1. W2VSe4Te2 [No. 156], -1% equibiaxial strain in (0001): rVV10 net magnetization 0.1 μB per atom
2. Sc5Co4Ga [No. 123], uniaxial strain ∥ [100]: +2.4%: SevenNet-l3i5 (machine-learned potential) cell volume per atom 16 Å³ per atom
3. TaNbS4 [P2/m]: PBEsol+DMFT largest lasting magnetic moment of any d shell in the paramagnetic regime 0.174 Bohr magnetons, maximum instantaneous local moment of a d shell 1.682 Bohr magnetons, quasiparticle mass enhancement 1.076
4. OsBi6O12 [No. 148], pressurized to 12 GPa: DFT (r2SCAN) lattice parameter a 9.993 Å, lattice constant c 9.073 Å, ρ_calc 10.39 g/cc, ⟨dNN⟩ 2.083 Å, shortest Os–X distance (X in the first shell) 1.928 Å, first-shell Os bond distance (max.) 1.928 Å
5. C8H5ClN4 [No. 2]: rVV10 (remark: doubtful) electron effective mass m* 1.77 m₀
6. TiNi4Al3 [I4/mmm]: AM05 density of states within about 0.2 eV of the Fermi energy 0.429 states/eV per atom
7. ordered Hg0.25Cd0.75S [No. 160], lattice parameters set to HgZn3S4 values: DFT (PBEsol) harmonic mean of the directional hole effective masses 0.237 m₀
8. V5Tl [No. 65]: PET-MAD-S 1.6 (machine-learned potential) cell volume per atom 15 Å³ per atom
9. Ca2Pd2InSn3 [No. 8]: DFT (PBEsol) density of states within about 0.2 eV of the Fermi energy 0.382 states/eV per atom
10. LiNb13O33 [C2/m]: hybrid DFT (HSE06) cell volume per atom 14 Å³ per atom
11. UCu2P2O10 [C2/m]: HSE03 net magnetization 0.0 μB per atom
12. Li3PSe4 [Pmn21]: PBE0 calculated direct gap Eg,dir 3.734 eV
13. Cu2ZnGeTe4 [No. 40]: DFT (PBEsol) (remark: doubtful: it includes the strain energy of another functional's geometry) formation energy from the elements 0.0 eV atom⁻¹
14. C16H14IN3S2 [P1]: PBEsol+D3(BJ) calculated energy band gap 2.6 eV
15. TaIrP [Pnma]: hybrid DFT (HSE06) (remark: doubtful: it includes the strain energy of another functional's geometry) formation energy from the elements -0.8 eV atom⁻¹
16. ordered ZrSe1.2Te0.8 [No. 164]: rev-vdW-DF2 density of states within about 0.4 eV of the Fermi energy 0.278 states/eV per atom
17. Ruddlesden–Popper Sr3Ti2O7 [I4/mmm], -0.75% biaxial strain in the (100) plane: hybrid DFT (HSE06) lattice constant c 20.17 Å, ρ_calc 5.122 g/cc, ⟨dNN⟩ 2.095 Å, shortest Sr–X distance (X in the first shell) 2.462 Å, first-shell Sr bond distance (max.) 2.757 Å, ε⊥ (normal to the (100) plane) 0.465 %; vs experiment: unstrained Sr3Ti2O7 (I4/mmm): a = 3.902, c = 20.371 Å (powder, X-ray diffraction)
18. C6H6IP [No. 11], pressurized to 2 GPa: r2SCAN+D3(BJ)-ATM cell volume per atom 11 Å³ per atom
19. K2SiAsP [Ima2]: MACE-MPA-0 (machine-learned potential) cell volume per atom 29 Å³ per atom
20. Ni3Fe [Pmmn], -1% biaxial strain in the (001) plane: GAM net magnetization 1.2 μB per atom; vs experiment: unstrained Fe0.25Ni0.75 (Pm-3m): saturation moment per atom 1.22 μB (single crystal, 300 K, atomically ordered, volume magnetization)
21. Ga5N2P2As [No. 44], uniaxial strain ∥ [010]: -2%: DFT (PBEsol) (remark: doubtful: the gap is so narrow that the bands may be inverted) harmonic mean of the directional hole effective masses 0.121 m₀
22. Ca2HgO3 [No. 164]: MACE-MPA-0 (machine-learned potential) (remark: doubtful: the cell is unstable against strain in DFT) stiffness matrix element C11 165.1 GPa, stiffness matrix element C12 93.43 GPa, stiffness matrix element C13 73.47 GPa, stiffness matrix element C33 180.5 GPa, stiffness matrix element C44 -39.75 GPa
23. RbPrS2 [No. 166], -0.75% equibiaxial strain in (0001): DFT (PBEsol) lattice parameter a 4.117 Å, lattice constant c 22.79 Å, ρ_calc 4.325 g/cc, ⟨dNN⟩ 2.933 Å, shortest Pr–X distance (X in the first shell) 2.807 Å, first-shell Pr bond distance (max.) 2.807 Å; vs experiment: unstrained RbPrS2 (α-NaFeO2 type, R-3m): a = 4.222, c = 22.87 Å (X-ray diffraction)
24. V9W4 [No. 166]: PET-OMat-S (machine-learned potential) Hill-averaged shear modulus GH 78.07 GPa, Young's modulus (Voigt–Reuss–Hill average) 209.0 GPa, stiffness matrix element C11 322.3 GPa, stiffness matrix element C12 155.0 GPa, stiffness matrix element C13 166.4 GPa, stiffness matrix element C33 319.1 GPa
25. Ga3SbN2As2 [No. 6]: DFT (r2SCAN) ρ_calc 5.476 g/cc, ⟨dNN⟩ 2.087 Å, lattice parameter a 4.594 Å, b-axis lattice constant 3.603 Å, lattice constant c 9.332 Å, interaxial angle β in the conventional cell 92.63 deg
26. Sr2ScAuO6 [No. 225]: DFT (PBEsol) formation energy from the elements -2.2 eV atom⁻¹
27. tetragonal Nb5Ge3: optB86b-vdW density of states within about 0.4 eV of the Fermi energy 0.459 states/eV per atom
28. Co3Cu5 [No. 25]: SevenNet-0 (machine-learned potential) cell volume per atom 11 Å³ per atom
29. Sn2Ge2SSe3 [I4/mmm]: hybrid DFT (HSE06) calculated energy band gap 0.0 eV
30. NaCrSe2 [No. 164]: DFT (PBEsol) (remark: without LO-TO splitting) maximum zone-center phonon frequency (no LO-TO splitting) 270 cm^-1
31. CoAl5 [No. 189]: SevenNet-0 (machine-learned potential) cell volume per atom 15 Å³ per atom
32. MnTiF6 [No. 225], -0.5% equibiaxial strain in (111): hybrid DFT (HSE06) calculated energy band gap 3.6 eV